Task: estimate the DFT-PBEsol result for HgAg₂GeSe₂Te₂ in Fmm2.
Answer: G_H 13.73 GPa, VRH Young's modulus 37.75 GPa, ν_H 0.375, longitudinal wave speed c_L in a polycrystal 3.233 km/s, polycrystalline shear wave velocity 1.446 km/s and θ_D from the mean sound velocity 158.9 K

Task: estimate the B1WC result for lanthanum palladium antimonide (LaPdSb) in F4̄3m.
Answer: calculated minimum vertical band gap 1.613 eV

Task: estimate the DFT (r2SCAN) result for R-Nb₂O₅ (remark: without LO-TO splitting).
Answer: highest-frequency Γ mode without LO–TO splitting 826 cm⁻¹
In experiments on it, the highest zone-centre phonon is 995 cm⁻¹ (N, 298 K).

Task: estimate the RPA@r2SCAN result for GaB₄As₄Sb in Imm2.
Answer: enthalpy of formation 0.0 eV per atom

Task: estimate the r2SCAN-L result for Zn₂STe in R3m (+2% (101̄0) biaxial strain).
Answer: calculated band gap 0.4 eV
In the lab, unstrained ZnS0.5Te0.5 (alloy) shows a band gap of 2.36 eV.

Task: estimate the DFT (r2SCAN) result for silver oxide (AgO) in P4₂/mmc.
Answer: lowest zone-center optical phonon frequency (negative if imaginary) 115.5 cm⁻¹, phonon contribution to the basal-plane electrical resistivity at 300 K 134.7 μΩ-cm, c-axis ρ_e-ph at 300 K 74.77 μΩ-cm, electron-phonon interaction constant lambda 0.994 and electron MFP at 300 K 1.763 nm

Task: estimate the MS-PBEl result for Sr₂MgCu intermetallic in Cmmm.
Answer: density of states N(E) averaged over approximately E_F ± 0.4 eV 0.838 states/eV per atom

Q: What does DFT (r2SCAN) give for Mg₄Zn₂In intermetallic in R3̄m?
A: The calculated density is 3.925 g/cm³, the average nearest-neighbor distance is 2.784 Å, the lattice parameter along the a axis is 4.688 Å, the c lattice constant is 22.85 Å and the average nearest-neighbor distance at the 11-coordinate Zn site is 2.990 Å.

Task: estimate the DFT-PBEsol result for ZnGa₃ intermetallic in I4/mmm.
Answer: calculated density 6.772 g/cm³, average nearest-neighbor distance 2.846 Å, lattice parameter along the a axis 4.165 Å, c lattice constant 7.763 Å and average nearest-neighbor distance at the 12-coordinate Ga site 2.879 Å

Task: estimate the DFT-PBEsol result for cerium iridium silicide (CeIrSi₃) in I4mm.
Answer: electron spin polarization in an energy window around E_F 33.47 %

Q: What does DFT-PBEsol give for LaAlSn₂ intermetallic in P3̄m1?
A: The volume per atom is 27 Å³ per atom.

Task: estimate the DFT-PBEsol result for CaYSn₂ intermetallic in Amm2.
Answer: bulk modulus 56 GPa

Task: estimate the DFT-PBEsol result for strontium magnesium oxide (SrMg₂O₃) in Immm (remark: without LO-TO splitting).
Answer: highest-frequency Γ mode without LO–TO splitting 560 cm⁻¹

Q: What does HSE06+BSE give for Na3LuBr6 in R3 (on the lattice of Na3LuCl6) (remark: doubtful)?
A: The lowest direct exciton binding energy is 1.262 eV, the lowest bright exciton energy is 4.831 eV and the refractive index at 589 nm including excitonic effects is 2.006.

Q: What does DFT-PBEsol give for Cu₂SiS₃ in Cmc2₁ (-2% (001) biaxial strain)?
A: The strain energy per atom is 7.972 meV per atom and the avg. in-plane stress (+ = tension) is -3.802 GPa.

Task: estimate the SCAN result for potassium tantalum fluoride (KTaF₆) in Fm3̄m (using the RbTaF₆ cell parameters).
Answer: calculated minimum vertical band gap 7.100 eV

Task: estimate the Stillinger-Weber (force field) result for Cd₄S₃Te in Pmn2₁.
Answer: θ_D from the mean sound velocity 282.8 K

Task: estimate the optB86b-vdW result for SiGeO₄ in Pnc2.
Answer: calculated band gap 3.2 eV

Task: estimate the DFT-PBEsol result for calcium cadmium zinc telluride (Ca₂CdZnTe₄) in I4̄.
Answer: lowest zone-center optical phonon frequency (negative if imaginary) 40.02 cm⁻¹, orientationally averaged electronic relative permittivity ε_r,∞ 6.202 and n_avg (long-wavelength limit, mean over directions) 2.490

Q: What does HSEsol give for low cristobalite (SiO₂) (+3% uniaxial deformation along [001], cell otherwise fixed)?
A: The calculated minimum vertical band gap is 7.362 eV.
In experiments on unstrained SiO2 (P42/mnm), the optical gap is 8.75 eV (single crystal, 290 K, optical absorption threshold).

Q: What does DFT-PBEsol give for MoRu4Co in R3 (+1.6% biaxial strain in the (0001) plane, other dimensions held)?
A: The density of states N(E) averaged over approximately E_F ± 0.2 eV is 1.214 states/eV per atom, the strain energy per atom is 15.02 meV per atom and the avg. in-plane stress (+ = tension) is 10.90 GPa.

Q: What does optB88-vdW give for tantalum tungsten molybdenum carbide (Ta₂WMoC₄) in Amm2?
A: The enthalpy of formation is -0.3 eV per atom.

Task: estimate the DFT-PBEsol result for SrGeS₂ in Pm.
Answer: lattice parameter along the a axis 4.069 Å, b-axis length 4.035 Å, c lattice constant 5.714 Å, calculated density 4.147 g/cm³, average nearest-neighbor distance 2.500 Å and β (conventional cell) 106.7 deg

Task: estimate the MACE-MPA-0 (machine-learned potential) result for HfMnFeP2 in F222.
Answer: volume per atom 13 Å³ per atom

Q: What does DFT (r2SCAN) give for Sc₃Ir₂Ag intermetallic in P4/mmm?
A: The calculated density is 9.804 g/cm³, the average nearest-neighbor distance is 2.806 Å, the lattice parameter along the a axis is 3.178 Å, the c lattice constant is 10.52 Å and the average nearest-neighbor distance at the 14-coordinate Sc site is 3.039 Å.

Q: What does TPSS give for Zr₃MoRh₂ intermetallic in P4/mmm?
A: The calculated band gap is 0.0 eV.

Task: estimate the hybrid DFT (HSE06) result for GaCdAsSe in R3m.
Answer: enthalpy of formation -0.6 eV per atom

Task: estimate the HSE06+BSE result for rock-salt SrO in Fm-3m (+0.8% biaxial strain in the (001) plane).
Answer: refractive index at 589 nm including excitonic effects 2.080
Measurements on unstrained SrO (Fm-3m) find a refractive index of 1.87 (at 589.3 nm, 293 K).

Q: What does hybrid DFT (HSE06) give for CuAl5O8 in F-43m?
A: The volume per atom is 9 Å³ per atom.

Task: estimate the DFT (r2SCAN) result for LiScPtSn intermetallic in F4̄3m (+1% (001) biaxial strain).
Answer: strain energy per atom 1.473 meV per atom and avg. in-plane stress (+ = tension) 1.506 GPa

Q: What does r2SCAN+D3(BJ) give for VMoS₂Se₂ in P6̄m2 (remark: without LO-TO splitting)?
A: The highest-frequency Γ mode without LO–TO splitting is 429 cm⁻¹.

Q: What does DFT (r2SCAN) give for Nb₄GeC₂Sb in P6̄m2?
A: The lattice parameter along the a axis is 3.320 Å, the c lattice constant is 12.69 Å, the calculated density is 8.087 g/cm³ and the average nearest-neighbor distance is 2.367 Å.